Computed values

r2SCAN predicts that Y2Ru2Ga2C (space group C2/m, no. 12) has a volume per atom of 18 Å3/atom.

r2SCAN predicts that YMg3Pd (space group P21/m, no. 11) has a volume per atom of 22 Å3/atom.

r2SCAN gives ScRhIrSi2 (space group I-4m2) a volume per atom of 16 Å3/atom.

r2SCAN predicts that YbIrGe (space group Pnma, no. 62) has a volume per atom of 18 Å3/atom. Experiment gives it a volume of 17.85 Å³/atom (diffraction).

r2SCAN+U+rVV10 gives CsV2Cl6 (space group C2/m, no. 12) a volume per atom of 30 Å3/atom.

r2SCAN gives Ag6Au (space group R-3m) a volume per atom of 17 Å3/atom.

r2SCAN+rVV10 predicts that CsGd2Ag3Te5 (space group Cmcm, no. 63) has a volume per atom of 31 Å3/atom. Experimentally, it has a volume of 31.20 Å³/atom (293 K, diffraction).

r2SCAN predicts that Ag2HfS3 (space group Cmce, no. 64) has a volume per atom of 20 Å3/atom. As measured, it has a volume of 20.21 Å³/atom (diffraction).

r2SCAN+rVV10 predicts that UAs2O6 (space group C2/m) has a volume per atom of 14 Å3/atom.

r2SCAN predicts that Rh5Cu5B2 (space group F-43m) has a volume per atom of 12 Å3/atom.

r2SCAN gives Rb2AcNpO6 (space group Fm-3m, no. 225) a volume per atom of 18 Å3/atom.

r2SCAN gives AgBi2O4 (space group P4/ncc, no. 130) a volume per atom of 17 Å3/atom.

r2SCAN+U+rVV10 predicts that Ag5CuBr8 (space group I-4, no. 82) has a volume per atom of 26 Å3/atom.

r2SCAN+rVV10 gives KPdUSe3 (space group Cmcm, no. 63) a volume per atom of 26 Å3/atom.

r2SCAN predicts that Zr2Zn2InGa (space group P-6m2, no. 187) has a volume per atom of 18 Å3/atom.

r2SCAN gives Ca5InSn4 (space group P4/mmm, no. 123) a volume per atom of 28 Å3/atom.

r2SCAN+rVV10 gives C12H6Cl2N4O5 (space group P-1, no. 2) a volume per atom of 12 Å3/atom.

r2SCAN gives Zr4Ti3Co2 (space group C2/m) a volume per atom of 19 Å3/atom.

r2SCAN gives WNi14Ge (space group P4/mmm) a volume per atom of 11 Å3/atom.

r2SCAN gives Sc5Zn (space group C2/m, no. 12) a volume per atom of 23 Å3/atom.

r2SCAN predicts that CaPdZn2Ga (space group Imm2, no. 44) has a volume per atom of 19 Å3/atom.

r2SCAN+rVV10 predicts that C13H13NO2 (space group P21, no. 4) has a volume per atom of 9 Å3/atom.

r2SCAN predicts that Hf3Ni2Si3 (space group Cmcm, no. 63) has a volume per atom of 15 Å3/atom. Experimentally, it has a volume of 15.35 Å³/atom (diffraction).

r2SCAN+rVV10 gives K2Mg3Cl8 (space group C2/m, no. 12) a volume per atom of 26 Å3/atom.

r2SCAN gives SrPdSn2 (space group Cmcm) a volume per atom of 25 Å3/atom.

r2SCAN gives ScVRu2 (space group Fm-3m) a volume per atom of 15 Å3/atom.

r2SCAN predicts that Ba4Ge2O (space group P21/m, no. 11) has a volume per atom of 35 Å3/atom.

r2SCAN+U gives Cs3Tl2NpF9 (space group P-3m1, no. 164) a volume per atom of 25 Å3/atom.

r2SCAN+rVV10 predicts that AgBi2Se4 (space group C2/m, no. 12) has a volume per atom of 27 Å3/atom.

r2SCAN gives Pb4ZrSb3O13 (space group R3m, no. 160) a volume per atom of 14 Å3/atom.

r2SCAN predicts that Ca2LaPd4Ga2 (space group C2/m) has a volume per atom of 21 Å3/atom.

r2SCAN+U gives Na4FePtO6 (space group C2, no. 5) a volume per atom of 11 Å3/atom.